Computed values

rutile-type iridium oxide
functional: HSEsol
calculated band gap: 0.00 eV
experiment: band gap = 0 eV (rutile, metallic, no gap)

B2 CoTi (Pm-3m)
functional: DFT (PBEsol)
density of states within about 0.2 eV of the Fermi level: 1.117 states/eV per atom
mean Fermi velocity: 3.272 10⁵ m/s
spin polarisation near the Fermi level: 10.80 %
shear modulus (Hill average): 53.54 GPa
Young's modulus (Hill average): 146.1 GPa
elastic constant C11: 233.2 GPa
experiment: shear modulus = 54 GPa, Young's modulus = 143 GPa, C11 = 203 GPa (rectangular parallelepiped resonance)

rhombohedral Ge4S4SeTe3 (#160)
functional: PET-MAD-S 1.6 (machine-learned potential)
remark: without LO-TO splitting
top optical phonon: 328 cm-1

Li2TaNbS6 (R-3), -1.5% uniaxial strain along [0001], other dimensions held
functional: DFT (PBEsol)
mean distance to the nearest neighbour: 2.420 Å
shortest distance from Li to its first shell of neighbours: 2.460 Å
longest distance from Li to its first shell of neighbours: 2.632 Å

orthorhombic LaNiHgSi (#65)
functional: SevenNet-0 (machine-learned potential)
bulk modulus: 81 GPa

MnFeC2O6 (R-3)
functional: MACE-MPA-0 (machine-learned potential)
remark: without LO-TO splitting
top optical phonon: 1314 cm-1

cubic RuLiGa2 (#225)
functional: PET-OMAD-S (machine-learned potential)
volume: 13.4 Å³/atom
experiment: volume = 14.03 Å³/atom (diffraction)

orthorhombic ZrTi2O (#65), +5.4% shear strain between [001] and [100]
functional: TPSS
calculated band gap: 0.00 eV

tetragonal W3MoO12 (#75), -1% biaxial strain in the (001) plane
functional: HSE06@PBE
calculated band gap: 2.35 eV

hexagonal SiC (silicon carbide) (#194)
functional: GFN1-xTB (tight binding)
energy relative to the Cm structure: 638.9 meV/atom

rutile-type silica, at 8 GPa
functional: PBE+D3(BJ)
bulk modulus: 325 GPa
experiment: SiO2 (rutile type, P42/mnm) at ambient pressure: bulk modulus = 306 GPa (single crystal, Brillouin scattering)

HfNbN2 (P-6m2)
functional: DFT (LDA)
density of states within about 0.2 eV of the Fermi level: 0.338 states/eV per atom
mean Fermi velocity: 4.702 10⁵ m/s

In3GaSe3S (P3m1), -0.5% biaxial strain in the (0001) plane
functional: PBE+D3(BJ)
calculated smallest direct gap: 0.492 eV

orthorhombic Sr3TiRu2O9 (#65)
functional: SevenNet-0 (machine-learned potential)
remark: without LO-TO splitting
top optical phonon: 693 cm-1

KPt2S3 (R-3m)
functional: HSE06@PBE
calculated smallest direct gap: 2.127 eV

BN (boron nitride), sheet, +2.4% biaxial strain in its plane
functional: DFT (PBEsol)
lowest optical phonon at the zone centre (negative if imaginary): 806.8 cm⁻¹

monoclinic Sr2CoNi2F10 (#12)
functional: DFT (r2SCAN)
net moment: 0.00 μB/atom

hexagonal Li3Cl2Br (#187)
functional: DFT (PBE)
volume: 18.7 Å³/atom

orthorhombic HfZr3Se8 (#65)
functional: DFT (PBEsol)
density of states within about 0.4 eV of the Fermi level: 0.592 states/eV per atom

trigonal TeSe (#154), +1.6% biaxial strain in the (0001) plane, other dimensions held
functional: PBE+D3(BJ)
mean distance to the nearest neighbour: 2.672 Å
shortest distance from Te to its first shell of neighbours: 2.672 Å
longest distance from Te to its first shell of neighbours: 2.672 Å

tetragonal Ba2ScGaO4F2 (#139)
functional: DFT (PBEsol)
remark: doubtful
hole mass (harmonic mean over directions): 1.048 m_e

cubic SnOS (#198), +1% uniaxial strain along [110]
functional: DFT (LDA)
volume: 15.3 Å³/atom

ZnIn2SnO6 (P-6m2), at 1.5 GPa
functional: r2SCAN+D3(BJ)-ATM
volume: 12.5 Å³/atom

AlPN2, sheet
functional: PBE+D4
mean electron mass: 0.31 m_e